Calculated properties

Crystal	Symmetry	measured	Theory	Volume [Å³ per atom]
Hf3O8Ti	Amm2, No. 38	-	PET-OMat-S (machine-learned potential)	11.0
AuBr	Fm-3m, No. 225	AuBr (I41/amd): volume 27.85 Å³/atom (diffraction)	MACE-MPA-0 (machine-learned potential)	24.8